Simulation summary

Formula; Symmetry; System; measured; Method; Remark; Calculated energy gap [eV]
tetragonal Al3Mo2; I4/mmm, No. 139; ε_biax = -1.2% in the (001) plane; -; r2SCAN; -; 0.00
rhombohedral CsAsCl6; R-3m, No. 166; -; -; HSE06; -; 2.45
beta-WO3; Pbcn, No. 60; ε_biax = -2% in the (001) plane; WO3 (P21/c): band gap 2.7 eV (n-type); HSE06; -; 2.75
monoclinic Zn2Cu4SiGeS8; C2, No. 5; +1% [010] uniaxial strain; -; r2SCAN; -; 1.26
GeSb4S7; P-3m1; -0.75% biaxial strain in the (0001) plane; -; EV93; -; 0.68
trigonal ordered Sn0.25Si0.75C2; P3m1, No. 156; -; -; HSE06; -; 0.00
orthorhombic Cu2BeGeS4; Fmm2, No. 42; -; -; TM; -; 0.73
orthorhombic ordered In0.5Al0.5S; Pnma, No. 62; -; -; HSE06; -; 1.36
tetragonal UNa2F8; I4/mmm, No. 139; ε_biax = +2.4% in the (001) plane; -; DD-r²SCANH; -; 8.37
rhombohedral AlLaS3; R-3c, No. 167; -1.5% [1-100] uniaxial strain; -; MN15; doubtful: the cells may differ in a second way, such as a distortion that only some of them made, so their differences needn't come from the stated change; 4.08
Sr4GeTeSe4; I4/m; on the lattice of Ca4GeTeSe4; -; r2SCAN; -; 1.46
C8H6O2; P21/c; -; -; HSE06+D3(BJ); -; 3.78
Sb3AsSeS2; Cm; on the lattice of Tl3AsSeS2; -; rev-vdW-DF2; -; 0.00
rhombohedral CrCsTe2; R3m, No. 160; +1% (0001) biaxial strain, out-of-plane dimension fixed; -; HSE06; -; 0.98
TiSn2S3Se3; R3; -1% uniaxial strain along [11-20]; -; HSE06+D3; -; 0.67
orthorhombic CdBa2S3; Pnma, No. 62; -; -; LDA; -; 1.90
tetragonal AgPd8; I4/mmm, No. 139; -; -; v2-sregTM; -; 0.00
scheelite-type CaMoO4; I41/a; +1.6% biaxial strain in the (100) plane; unstrained CaMoO4 (I41/a): band gap 3.87 eV (powder, optical band gap); PBEsol; -; 3.32
tetragonal Al2CuNi; P4/mmm, No. 123; ε_biax = +2% in the (001) plane; -; PBEsol; -; 0.00
Mg2HfO4; C2/m; -; -; CAM-B3LYP; -; 8.73
tetragonal Al2CaS4; I422, No. 97; -0.8% [100] uniaxial strain; unstrained Al2CaS4 (Fddd): band gap 4.63 eV (single crystal, 300 K, optical energy gap); HSE06; -; 4.52
tetragonal Fe4Hf5Ge; P4/mmm, No. 123; -; -; LDA; -; 0.00
tetragonal SbOI; P4/nmm, No. 129; -; -; rev-vdW-DF2; -; 1.19
AsS2; C2/m; -; -; HSE06+D3; -; 1.52